First-principles data

S4 Sc1 Si1 Tl1 (C2/m) by DFT (r2SCAN) → shear modulus 13 GPa, Young's modulus 34 GPa
Cs1 Hf4 Si10 Te2 Ti2 (Pmm2) by r2SCAN+rVV10 → shear modulus 71 GPa, Young's modulus 172 GPa
B1 O2 Tl1 (P4_1) by DFT (r2SCAN) → shear modulus 14 GPa, Young's modulus 34 GPa
ordered Ba0.75Sr0.25O2 (P2/c) by r2SCAN+rVV10 → shear modulus 41 GPa, Young's modulus 105 GPa
C3 Hf4 K2 O6 Zr2 (C2/m) by DFT (r2SCAN) → shear modulus 72 GPa, Young's modulus 179 GPa
Hf4 Sc18 Zn41 (P3) by DFT (r2SCAN) → shear modulus 57 GPa, Young's modulus 142 GPa
Mn1 Rh2 Sb1 Zn1 (P3m1) by DFT (r2SCAN) → shear modulus 52 GPa, Young's modulus 138 GPa
Al2 Ge2 Pt3 Ti2 (P3m1) by DFT (r2SCAN) → shear modulus 41 GPa, Young's modulus 113 GPa
Cr1 Nb1 O4 (I4_1md) by DFT (r2SCAN) → shear modulus 107 GPa, Young's modulus 278 GPa; vs experiment: Cr1 Nb1 O4 (alloy, P42/mnm): shear modulus 100 GPa, Young's modulus 253 GPa
Cu1 Ge1 O3 (P2_1/c) by r2SCAN+U → shear modulus 74 GPa, Young's modulus 194 GPa
Ba4 F24 In1 K3 Li4 Zn4 (P-43m) by DFT (r2SCAN) → shear modulus 36 GPa, Young's modulus 92 GPa
In1 Si2 Tm2 (P4/mbm) by DFT (r2SCAN) → shear modulus 55 GPa, Young's modulus 135 GPa